Calculated properties

ScZn₃InO₆ in R3m
functional: PBEsol+U
remark: doubtful
hole conductivity effective mass (directional harmonic mean): 0.694 mₑ

CdZn6Se7 in R3m
functional: Stillinger-Weber (force field)
remark: without LO-TO splitting
top zone-centre optical mode: 333 cm^-1

Cs₃AgTe in P6₃/m, -1.5% strain applied along the [0001] axis
functional: DFT-HSE06
remark: without LO-TO splitting
top zone-centre optical mode: 145 cm^-1

lime (CaO), (110) plane strained biaxially by +2%, remaining dimensions unchanged
functional: DFT-r2SCAN
remark: without LO-TO splitting
top zone-centre optical mode: 271 cm^-1
experimental value: unstrained CaO (Fm-3m): highest zone-centre phonon = 311 cm⁻¹